Calculated properties

With r²SCAN, we obtain for SrMgSi (strontium magnesium silicide) (Pnma) a unit-cell edge length a of 7.815 angstrom, a b-axis lattice constant of 4.605 angstrom, a lattice parameter c of 8.446 angstrom, a ρ of 3.059 g/cc and a mean nearest-neighbour distance of 2.939 angstrom.
Experimentally, AgAlS2 (P3m1) at ambient pressure has a volume of 18.14 Å³/atom (diffraction). With GGA-PBEsol, we obtain for AgAlS₂ (silver aluminum sulfide) (Pna2₁) (at 4 GPa) a mean atomic volume of 19.7 A^3/atom.